Computed values

When D022-Al<sub>3</sub>Mg is calculated with r2SCAN, the volume is 17.3 Å³/atom.

When the (310) surface of Ni<sub>3</sub>Fe<sub>7</sub> [C2/m, monoclinic] is calculated with r2SCAN, the surface energy is 2.48 J/m2.

When C6H3O4N2Cl [C2/c] is calculated with r2SCAN+rVV10, the magnetic moment is 0.00 μB/atom.

When GaCu<sub>4</sub>La [Cmmm, orthorhombic] is calculated with r2SCAN, the bulk modulus is 106 GPa.

When the (001) surface of Cs2Li2SiO4 [P-1] is calculated with r2SCAN, the ionization potential is 2.74 eV.

We ran r2SCAN on Zr<sub>5</sub>Te<sub>4</sub> [I4/m, tetragonal] and found that its bulk modulus is 72 GPa.

We ran HSE06 on orthorhombic SrTeS₃ [Pna2₁, No. 33] and found that its calculated least direct gap is 2.22 eV.

When Ti3IrO [Cmcm] is calculated with r2SCAN, the formation energy is -1.61 eV/atom.

We ran r2SCAN on the (100) surface of Au<sub>3</sub>Pd<sub>4</sub>Y [Pmma, orthorhombic] and found that its surface energy is 1.22 J/m2.

When CoCs<sub>2</sub>F<sub>5</sub> [P4/mmm, tetragonal] is calculated with HSE06, the volume is 22.1 Å³/atom.

When Sb<sub>4</sub>Te<sub>2</sub>S [R-3m, rhombohedral] is calculated with HSE06, the formation energy is -0.10 eV/atom.

We ran r2SCAN on Ba2MgO3 [Fddd] and found that its formation energy is -2.54 eV/atom.

When the (102) surface of BeHg<sub>3</sub>Te<sub>4</sub> [I-42m, tetragonal] is calculated with r2SCAN+rVV10, the surface energy is 0.31 J/m2.

We ran r2SCAN on AlY<sub>3</sub>O<sub>6</sub> [Cmc2<sub>1</sub>, orthorhombic] and found that its shear modulus is 71 GPa and its Young's modulus is 184 GPa.

We ran r2SCAN on LiNbO3-type ZnSnO3 [R3c] and found that its bulk modulus is 195 GPa.

Measurements on KCrF3 (C2/m) find a volume of 14.55 Å³/atom (diffraction). When monoclinic potassium chromium trifluoride is calculated with r2SCAN+U, the volume is 14.6 Å³/atom.

When α-boron suboxide is calculated with diffusion Monte Carlo on cohesion (with LDA's fixed nodes, against r2SCAN), the correction by diffusion Monte Carlo to the cohesive energy is -0.19 eV per atom.

When the (2-1-12) surface of SrBi2O6 [P-31m] is calculated with r2SCAN+rVV10, the surface energy is 0.98 J/m2.

We ran r2SCAN on TiMgN<sub>2</sub> [R-3m, rhombohedral] and found that its volume is 9.8 Å³/atom.

When CuNb<sub>2</sub>Si<sub>2</sub> [P4/mbm, tetragonal] is calculated with r2SCAN+rVV10, the magnetic moment is 0.00 μB/atom.

When ZrGe<sub>2</sub>O<sub>6</sub> [P-31m, trigonal] is calculated with AFQMC on cohesion (with the RPA's size correction), the cohesive energy by AFQMC is 5.893 eV per atom and the share of the cohesive energy that comes from correlation is 38 %.

In experiments on Al5Co2 (P63/mmc), the volume is 13.67 Å³/atom (diffraction). When Al<sub>5</sub>Co<sub>2</sub> [P6<sub>3</sub>/mmc, hexagonal] is calculated with PBEsol, the volume is 13.5 Å³/atom.

We ran r2SCAN on the (001) surface of ZrYF<sub>7</sub> [P2<sub>1</sub>, monoclinic] and found that its ionization potential is 10.45 eV.

We ran r2SCAN on the (310) surface of TcBaO<sub>3</sub> [Pm-3m, cubic] and found that its surface energy is 1.51 J/m2.

We ran r2SCAN+rVV10 on the (103) surface of ScCuSe<sub>2</sub> [I-42d, tetragonal] (remark: perhaps lowered by a distortion) and found that its surface energy is 0.55 J/m2.

When CaB<sub>2</sub>C<sub>6</sub> [Amm2, orthorhombic] is calculated with r2SCAN, the calculated band gap is 0.71 eV.

We ran r2SCAN+rVV10 on Ac<sub>3</sub>SiTe<sub>2</sub> [Fddd, orthorhombic] and found that its density is 7.30 g/cm³, its energy above competing phases is -57 meV/atom, its cohesive energy is 5.08 eV/atom and its states at Fermi level is 0.35 per eV per atom.

When Cu2Ti4O (Fd-3m) is measured, the volume is 13.35 Å³/atom (diffraction). We ran r2SCAN on η-Cu<sub>2</sub>Ti<sub>4</sub>O (spin-restricted) and found that its volume is 13.2 Å³/atom.

We ran r2SCAN on GaFe<sub>3</sub>Mg<sub>2</sub> [P6<sub>3</sub>/mmc, hexagonal] and found that its bulk modulus is 93 GPa.

We ran r2SCAN on the (100) surface of LiGeBO<sub>4</sub> [I-4, tetragonal] and found that its surface energy is 1.67 J/m2.

We ran PBEsol+DMFT at 600 K with a fixed double counting on Sc2Mn2Fe15 [R-3m] (double counting: fixed, bands: pbesol, kelvin: 600) and found that its magnetic ions' share of the states at the poorer edge of the gap by DMFT, taken as 0 if there is no gap or a wide band sets it is 0.00 % and its mean lasting moment of the Mn atoms by DMFT is 3.20 μB.

When TaFeMn<sub>2</sub>O<sub>6</sub> [R3, rhombohedral] is calculated with r2SCAN+U, the bulk modulus is 182 GPa.